Computed values

MnPdGe (Ima2) by r2SCAN meta-GGA => shear modulus 35 GPa, Young's modulus 96 GPa
Sr2Sc3Ge4 (Pnma) by r2SCAN meta-GGA (remark: the magnetic order is undecided) => largest atomic moment 0.20 μB, magnetisation 0.00 T, size of the spin polarisation at Fermi level 0.00 %, lead of parallel spins over the best other order -3 meV per magnetic atom
LaScGe (Pnma), (102) surface by r2SCAN meta-GGA => surface energy 1.07 J/m2
La4Sb3F3 (R-3m) by r2SCAN+rVV10 => computed least direct gap 0.71 eV
KAuC (Cmcm) by r2SCAN meta-GGA => net magnetic moment 0.00 μB/atom
Hf8ON2 (C2/m), (11-1) surface by r2SCAN meta-GGA => work function 3.46 eV
La2MoO6 (I41/acd) by r2SCAN+U => net magnetic moment 0.00 μB/atom
SrPdSnSe2S2 (P4/nbm) by an optimally tuned hybrid (PBE-based) => tuned share of exact exchange at short range 30.0 %, spread of the Wannier function that it's tuned on 2.36 Å²
Ag7Hg4AlSn3TcTe8Se8 (P1) by r2SCAN+rVV10 => largest atomic moment 0.80 μB, magnetisation 0.01 T
Ba3Lu2O5I2 (I4/mmm) by r2SCAN meta-GGA => net magnetic moment 0.00 μB/atom
Li2MnHfO4 (P4122), neutral vacancy on the O sublattice, O-rich conditions by r2SCAN+U => formation energy 6.49 eV
InSe (indium monoselenide) (Pnnm) by r2SCAN+rVV10 => shear modulus 20 GPa, Young's modulus 50 GPa
Sr2MgF6 (I4/mmm) by HSE06 hybrid DFT => computed least direct gap 8.99 eV
Li2ZnGeSe4 (I-4) by r2SCAN+rVV10 => net magnetic moment 0.00 μB/atom
Ba2AcSF5 (P4/nmm), interstitial He by SCAN => change of the cell's net moment with one He atom added 0.00 μB
Co3Ir (P-1) by r2SCAN meta-GGA => bulk modulus 247 GPa
PdHfTi2S6 (P312) by r2SCAN meta-GGA => bulk modulus 69 GPa
fluorite-type cobalt disilicide (Fm-3m) by OFR2 => volume 12.5 Å³/atom; vs lab value: volume = 12.87 Å³/atom (diffraction)
Ag23PbTcSb7O32 (C2) by HSE06 hybrid DFT => computed band gap 0.90 eV
Sr2La2Sc2GeSiO12 (R3) by r2SCAN meta-GGA => formation energy -3.33 eV/atom
Ni4GeP (Pnma) by r2SCAN meta-GGA => density 8.22 g/cm³, energy above competing phases 20 meV/atom, cohesive energy 4.71 eV/atom, states at Fermi level 0.40 per eV per atom
PdGa2 (Im-3m) by r2SCAN meta-GGA => shear modulus 41 GPa, Young's modulus 110 GPa
Ac3O4 (P-3m1) by r2SCAN meta-GGA => formation energy -3.41 eV/atom
Al2BiSb (I-42d) by r2SCAN meta-GGA => volume 30.8 Å³/atom
argyrodite Ag8GeS6, H interstitial by a hydrogen-like model (on r2SCAN's band mass) (remark: a hydrogen-like estimate) => defect's donor level, below the conduction-band bottom 0.01 eV, defect's deepest level, from the nearer band edge 0.01 eV
KSr2ScCu2Zn2 (P-6m2) by r2SCAN+rVV10 => net magnetic moment 0.00 μB/atom
TaSe2 (tantalum diselenide) (Pmma) by r2SCAN+D4 => density 8.06 g/cm³, energy above competing phases 55 meV/atom, states at Fermi level 0.26 per eV per atom; vs lab value: TaSe2 (2H, P63/mmc): density = 8.669 g/cm³
Mg3CdS4 (Pmn21) by HSE06 hybrid DFT => computed band gap 3.85 eV
Sn4SbTe2 (R-3m) by r2SCAN+rVV10 => computed band gap 0.00 eV
In4AsP3 (I-42m), (101) surface by r2SCAN meta-GGA => surface energy 0.87 J/m2
KCuZnTiSe3S (P1), P atom occupying a S lattice site by the study of a defect (r2SCAN, along one configuration coordinate) => defect's Huang-Rhys factor 12.3, room-temperature width of the acceptor's emission band 0.33 eV
Ga2Ge2O7 (P-1), (-143) surface by r2SCAN meta-GGA => surface energy 1.24 J/m2